Calculated properties

- Pt$_3$Se$_4$Te$_2$ (No. 12): MACE-MPA-0 (machine-learned potential) incompressibility 47 GPa
- ordered In$_{0.75}$Al$_{0.25}$Sb (No. 8): PBE incompressibility 39 GPa
- Al2ScGaN4 (Cm): MACE-MPA-0 (machine-learned potential) incompressibility 218 GPa
- Zr$_4$C$_3$N (No. 221): PBE incompressibility 231 GPa
- CdSiCTe (No. 160): PET-OMat-S (machine-learned potential) incompressibility 44 GPa
- ordered HfSSe$_{0.5}$Te$_{0.5}$ (No. 156): rVV10 incompressibility 35 GPa
- V$_5$CrSi$_2$ (No. 115): SevenNet-0 (machine-learned potential) incompressibility 199 GPa
- TaNbCN (No. 8): PET-MAD-S 1.6 (machine-learned potential) incompressibility 256 GPa
- ThAs (Pm-3m): PBEsol incompressibility 106 GPa; vs measured: ThAs (Fm-3m): bulk modulus = 118 GPa (high-pressure X-ray diffraction)
- AuCu$_2$AsSeS$_3$ (No. 8): PET-OMat-S (machine-learned potential) incompressibility 64 GPa
- zinc-blende cadmium(II) telluride: r2SCAN incompressibility 40 GPa; vs measured: bulk modulus = 42 GPa (cubic ZnS type, mean cation polyhedral modulus, equals crystal's by symmetry)
- ordered Cs$_{0.5}$Rb$_{0.5}$NiCl$_3$ (No. 187): MACE-MPA-0+D3(BJ) (machine-learned potential) incompressibility 22 GPa
- Ba (Im-3m): revPBE incompressibility 20 GPa; vs measured: bulk modulus = 10.3 GPa (bcc)
- Sn$_3$SiGe$_2$O$_{12}$ (No. 3): MACE-MPA-0 (machine-learned potential) incompressibility 22 GPa
- ordered In$_{0.2}$Ga$_{0.6}$Al$_{0.2}$As (No. 44): PET-MAD-S 1.6 (machine-learned potential) incompressibility 63 GPa
- HgZnSeTe (P3m1): Stillinger-Weber (force field) incompressibility 53 GPa
- ordered Hf$_{0.25}$Zr$_{0.75}$GeSi (No. 21): PET-OMat-S (machine-learned potential) incompressibility 118 GPa
- ordered Sn$_{0.25}$Si$_{0.25}$Ge$_{0.5}$O$_2$ (No. 2): SevenNet-0 (machine-learned potential) incompressibility 213 GPa
- Si2N2O (Cmc21): PBE incompressibility 131 GPa
- Li$_3$NbS$_4$ (No. 215): PET-OMAD-S (machine-learned potential) incompressibility 11 GPa
- ordered Ga$_{0.6}$Al$_{0.4}$As$_{0.4}$Sb$_{0.6}$ (No. 160): PET-MAD-S 1.6 (machine-learned potential) incompressibility 58 GPa
- HfTi2N3 (P-3m1): PET-OMAD-S (machine-learned potential) incompressibility 254 GPa
- Hf4Ti2SiGeO16 (Pmmm): MACE-MPA-0 (machine-learned potential) incompressibility 208 GPa
- ordered Al$_{0.25}$Ga$_{0.75}$Sb$_{0.5}$As$_{0.5}$ (No. 42): PET-OMat-S (machine-learned potential) incompressibility 52 GPa